Simulation summary

Bi12SiO20 (I23); HSE06+D3; polycrystalline shear modulus G 38.3 GPa; aggregate Young's modulus 97.3 GPa; isotropic transverse contraction ratio 0.271; single-crystal elastic constant C11 148 GPa; single-crystal elastic constant C12 32.3 GPa; single-crystal elastic constant C13 32.3 GPa; vs lab value: shear modulus = 33 GPa, Young's modulus = 84 GPa, Poisson's ratio = 0.28, C11 = 129.8 GPa (cubic, single crystal, 298 K), C12 = 29.7 GPa (cubic, single crystal, 298 K)
fluorapatite (pentacalcium fluoride triphosphate); PBEsol; calculated bandgap energy 5.62 eV
monoclinic zinc tungsten oxide; PBEsol; longitudinal sound speed 5.37 km s⁻¹; v_T 2.62 km s⁻¹; T_Debye 391 K
Ca2CuO3 (Immm); vdW-DF3-opt2; atomic volume 12.4 Å³ per atom; vs lab value: volume = 12.56 Å³/atom (diffraction)